Simulation summary

formula & symmetry & case & experimental value & theory & remark & result \\
\hline
Mg2Ag & I4/mmm & (001) surface, 5.0 Å film & - & r²SCAN+D3(BJ) & doubtful: it includes the strain energy of another functional's geometry & surface energy 0.99 J/m2 \\
HfSiSe & P4/nmm & neutral Se vacancy, under -1% of biaxial strain in the (001) plane, 24-atom cell, from the pure elements & - & PET-MAD-S 1.6 (machine-learned potential) & - & formation energy 3.98 eV \\
ordered Sn$_{0.5}$Ge$_{0.5}$Se & - & atomically thin sheet & - & PBE0@PBE & - & calculated band gap 1.87 eV \\
(1 1 0) B1 PbTe surface & - & 7.0 Å thick film & - & PET-MAD-S 1.6 (machine-learned potential) & - & surface energy 0.52 J/m2 \\
zincblende InSb & F-43m & - & bulk modulus = 47 GPa (zincblende) & PET-OMat-S (machine-learned potential) & - & bulk modulus 38 GPa \\
ordered W$_{0.5}$Mo$_{0.5}$S$_{2}$ & - & atomically thin sheet & - & HSE06 hybrid DFT & doubtful: the step to a band edge, which was taken from another method's bands, may not hold here & calculated band gap 0.27 eV \\
GeSiCSn & P3m1 & neutral Sn-on-Ge antisite, 36-atom cell, chemical potentials of the pure elements & - & DFT-LDA & - & formation energy 1.03 eV \\
Ga$_{2}$In$_{4}$As$_{5}$Sb & P3m1 & neutral Sb-on-As antisite (site 1 of 5), 36-atom cell, chemical potentials of the pure elements & - & DFT (PBE) & - & formation energy 0.17 eV \\
In$_{5}$N$_{2}$P$_{3}$ & Imm2 & - & - & PET-OMAD-S (machine-learned potential) & - & shear modulus (Hill average) 34.69 GPa; Young's modulus (Hill average) 91.11 GPa \\
Mg2Si & Fm-3m & - & shear modulus = 47.6 GPa (single crystal, isotropic average of measured single-crystal elastic constants), Young's modulus = 120 GPa (antifluorite), C11 = 121 GPa, C12 = 22 GPa (single crystal, 298 K, adiabatic), C44 = 46.4 GPa (sound velocities), Poisson's ratio = 0.18 & WC & - & shear modulus (Hill average) 48.49 GPa; Young's modulus (Hill average) 114.1 GPa; elastic constant C11 125.5 GPa; elastic constant C12 25.60 GPa; elastic constant C44 47.55 GPa; Poisson's ratio (Hill average) 0.177 \\
In2Ga2AlAs5 & R3m & - & - & PET-OMAD-S (machine-learned potential) & without LO-TO splitting & highest zone-center phonon frequency 354 cm-1 \\
ordered Na$_{0.5}$Li$_{0.5}$AgCl$_{2}$ & Pmm2 & Ca on the Li site, site fraction 1/4 & - & DFT (PBEsol) & - & calculated widest gap near the Fermi level 1.738 eV; calculated gap between filled and empty levels 0.000 eV \\
ordered Sn$_{0.2}$Ge$_{0.4}$Si$_{0.4}$ & R3m & - & - & SevenNet-0 (machine-learned potential) & - & formation energy 0.06 eV/atom \\
(11-20) ordered Ga$_{0.5}$Al$_{0.5}$P$_{0.5}$Sb$_{0.5}$ surface & R3m & 8.2 Å thick film & - & SevenNet-0 (machine-learned potential) & - & surface energy 0.43 J/m2 \\
WC-type NbN & P-6m2 & (11-20) surface, 10.3 Å film & NbN (phase not stated): work function = 3.92 eV & optB88-vdW & - & work function 4.41 eV \\
ordered In$_{0.5}$Al$_{0.5}$SnO$_{3}$ & R3 & neutral In monovacancy, 40-atom cell, chemical potentials of the pure elements & - & PET-OMat-S (machine-learned potential) & - & formation energy 0.36 eV \\